First-principles data

| compound | symmetry | case | functional | remark | result | experiment |
|---|---|---|---|---|---|---|
| IrAsS | Pca21, orthorhombic | - | DFT (r2SCAN) | signs depend on the cell's orientation | piezoelectric strain coefficient (d15) -0.8 pC/N; piezoelectric strain coefficient (d24) 0.4 pC/N; piezoelectric strain coefficient (d31) -0.1 pC/N; piezoelectric strain coefficient (d32) 0.4 pC/N; piezoelectric strain coefficient (d33) 0.2 pC/N | - |
| U(BH4)4 | Cmcm, orthorhombic | - | r²SCAN+rVV10 | has imaginary modes | most imaginary phonon frequency -166 cm-1; highest phonon frequency 2644 cm-1 | - |
| TiSnO4 | Cm, monoclinic | - | DFT (r2SCAN) | signs depend on the cell's orientation | Pockels coefficient (r23) 2.69 pm/V; Pockels coefficient (r31) 0.73 pm/V; Pockels coefficient (r21) -0.39 pm/V; Pockels coefficient (r53) 0.12 pm/V | - |
| Ba2YScO5 | Cmc21 | - | DFT (r2SCAN) | without LO-TO splitting | top optical phonon 636 cm⁻¹ | - |
| InTeS | P21/c, monoclinic | - | HSE06 with spin–orbit coupling | - | undoped Seebeck coefficient with scattering by density of states (300 K) -725 μV/K; undoped Seebeck coefficient with scattering by density of states (600 K) -372 μV/K; undoped Seebeck coefficient with scattering by density of states (900 K) -254 μV/K | - |
| AlSbO4 | Cmmm, orthorhombic | - | DFT (r2SCAN) | - | rms displacement along one axis at 298 K (Al) 0.057 Å; rms displacement along one axis at 298 K (Sb) 0.047 Å; rms displacement along one axis at 298 K (O) 0.065 Å | - |
| rhodonite (MnSiO3) | P-1, triclinic | - | hybrid DFT (HSE06) | - | electronic permittivity 2.99; refractive index 1.73; birefringence 0.014; reflectance below the gap 0.072; electronic polarisability 5.55 Å³ per formula unit | refractive index 1.724 (rhodonite, natural mineral), size of the birefringence 0.013 (rhodonite, single crystal, at 589 nm) |
| Ca2MgSbAs | Cmc21, orthorhombic | temperature: 300 K | r²SCAN+rVV10 | - | lattice thermal conductivity within one 100 nm grain (a) 2.9 W/(m K); lattice thermal conductivity within one 100 nm grain (b) 1.5 W/(m K); lattice thermal conductivity within one 100 nm grain (c) 1.8 W/(m K) | - |
| Zr2Pt2InSb | I-42d, tetragonal | temperature: 300 K | DFT (r2SCAN) | - | frequency below which heat is carried (50%) 58 cm-1; frequency below which heat is carried (90%) 138 cm-1 | - |
| PbCdOCl2 | P21/c, monoclinic | - | DFT (r2SCAN) | - | mean phonon frequency (Pb) 75 cm-1; mean phonon frequency (Cd) 113 cm-1; mean phonon frequency (O) 386 cm-1; mean phonon frequency (Cl) 144 cm-1 | - |
| Cr3Ti4(PO4)6 | P-1, triclinic | - | r²SCAN+U | - | volume 11.6 Å³ per atom | - |
| Ag2CdGeTe3Se | Cm, monoclinic | - | r²SCAN+rVV10 | - | vibrational free energy (50 K) 19 meV/atom; vibrational free energy (100 K) 10 meV/atom; vibrational free energy (200 K) -21 meV/atom; vibrational free energy (298 K) -64 meV/atom; vibrational free energy (600 K) -239 meV/atom; vibrational free energy (1000 K) -530 meV/atom | - |
| SrCuSb | P63/mmc, hexagonal | p-type carriers | HSE06 with spin–orbit coupling | - | Seebeck coefficient at 600 K (doping 1e+18 per cm³) 113 μV/K; Seebeck coefficient at 600 K (doping 1e+19 per cm³) 149 μV/K; Seebeck coefficient at 600 K (doping 1e+20 per cm³) 75 μV/K | - |
| GeF2 | P212121, orthorhombic | - | hybrid DFT (HSE06) | - | electronic permittivity 2.95; refractive index 1.72; birefringence 0.067; reflectance below the gap 0.070; electronic polarisability 4.30 Å³ per formula unit | - |
| Cu2GaAlS4 | I-42m, tetragonal | - | DFT (r2SCAN) | signs depend on the cell's orientation | electrons' part of the Pockels coefficient (r41) -0.11 pm/V; electrons' part of the Pockels coefficient (r63) -0.12 pm/V | - |
| post-perovskite MgGeO3 | - | p-type carriers | HSE06 with spin–orbit coupling | - | Seebeck coefficient at 900 K (doping 1e+18 per cm³) 859 μV/K; Seebeck coefficient at 900 K (doping 1e+19 per cm³) 661 μV/K; Seebeck coefficient at 900 K (doping 1e+20 per cm³) 463 μV/K; Seebeck coefficient at 900 K (doping 1e+21 per cm³) 273 μV/K | - |
| Gd2S3-type Sc2O3 | - | - | DFT (r2SCAN) | without LO-TO splitting | top optical phonon 681 cm⁻¹ | Sc2O3 (Ia-3): highest zone-centre phonon 669 cm⁻¹ (powder, Raman) |
| SrAl2H2 | P-3m1, trigonal | - | HSE06 with spin–orbit coupling | - | undoped conductivity over relaxation time (a, 300 K) 24 ×10¹⁸ per Ω m s; undoped conductivity over relaxation time (a, 600 K) 28 ×10¹⁸ per Ω m s; undoped conductivity over relaxation time (a, 900 K) 33 ×10¹⁸ per Ω m s; undoped conductivity over relaxation time (c, 300 K) 15 ×10¹⁸ per Ω m s; undoped conductivity over relaxation time (c, 600 K) 17 ×10¹⁸ per Ω m s; undoped conductivity over relaxation time (c, 900 K) 20 ×10¹⁸ per Ω m s | - |
| Ga8O5(BO4)(BO3)3 | Cm | - | hybrid DFT (HSE06) | - | electronic permittivity 2.90; refractive index 1.70; birefringence 0.066; reflectance below the gap 0.068; electronic polarisability 31.4 Å³ per formula unit | - |
| pyrite-type OsS2 | Pa-3 | - | DFT (r2SCAN) | - | energy above hull 0.0 meV/atom; cohesive energy 5.17 eV/atom; density 9.42 g/cm³; formation energy with spin-orbit coupling -0.481 eV/atom | cohesive energy 5.19 eV per atom, density 9.47 g/cm³ (cubic), formation enthalpy -146.4 kJ/mol (298 K) |
| Ca7Mg2N6 | C2/m, monoclinic | - | DFT (r2SCAN) | - | rms displacement at 298 K (N, a) 0.096 Å; rms displacement at 298 K (N, b) 0.098 Å; rms displacement at 298 K (N, c) 0.099 Å | - |
| NiVF6 | P-1, triclinic | - | r²SCAN+U | - | energy of formation -2.75 eV per atom | - |
| ScGaS3 | Pnma, orthorhombic | - | DFT (r2SCAN) | - | rms displacement at 298 K (S, a) 0.111 Å; rms displacement at 298 K (S, b) 0.094 Å; rms displacement at 298 K (S, c) 0.106 Å | - |
| hemimorphite (Zn4Si2O7(OH)2·H2O) | - | - | DFT (r2SCAN) | - | strongest Raman line 3643 cm-1; strongest Raman line percent of area 28; strongest Raman line efficiency 37 ×10⁻⁹ per cm per sr; total Raman efficiency 130 ×10⁻⁹ per cm per sr; mean electronic permittivity 2.67 | - |
| AlNbO4 | C2/m | - | DFT (r2SCAN) | without LO-TO splitting | top optical phonon 1034 cm⁻¹ | - |
| beta-SnF2 | P212121, orthorhombic | - | DFT (r2SCAN) | - | percent change of axes for 1 percent of volume (a) 0.93; percent change of axes for 1 percent of volume (b) -0.39; percent change of axes for 1 percent of volume (c) 0.46 | - |
| NaCeSe2 | R-3m, rhombohedral | - | r²SCAN+rVV10 | - | mean on site force constant (Na) 27 N/m; mean on site force constant (Ce) 122 N/m; mean on site force constant (Se) 78 N/m | - |
| half-Heusler ThNiSn | - | n-type conduction | HSE06 with spin–orbit coupling | - | highest power factor over relaxation time (300 K) 22 ×10¹⁰ W/(m K² s); highest power factor over relaxation time (600 K) 50 ×10¹⁰ W/(m K² s); highest power factor over relaxation time (900 K) 79 ×10¹⁰ W/(m K² s) | - |
| ordered Mg0.5Zn0.5Se | Pna21, orthorhombic | temperature: 300 K | r²SCAN+rVV10 | - | frequency below which heat is carried (50%) 40 cm-1; frequency below which heat is carried (90%) 89 cm-1 | - |
| A15 Nb3Ga | Pm-3n | - | DFT (r2SCAN) | has imaginary modes; without LO-TO splitting | top optical phonon 200 cm⁻¹ | - |
| BaAuGa | P213, cubic | - | r²SCAN with spin–orbit coupling | The undoped crystal's own electrons and holes change the coefficient by 10 μV/K or more up to 10²¹ per cm³ at 300 K, up to 10²¹ at 600 K and up to 10²¹ at 900 K, and the second set's often at heavier doping and lower temperature too. Those values hang on the overlap, and on giving electrons and holes the same relaxation time. r2SCAN can close a real gap. HSE06 gives these bands no gap | undoped Seebeck coefficient with scattering by density of states (300 K) -7 μV/K; undoped Seebeck coefficient with scattering by density of states (600 K) -14 μV/K; undoped Seebeck coefficient with scattering by density of states (900 K) -15 μV/K | - |
| ScZr3O | Pm-3m, cubic | - | DFT (r2SCAN) | - | superconducting temperature at other mu star (0.10) 8.9 K; superconducting temperature at other mu star (0.16) 5.2 K | - |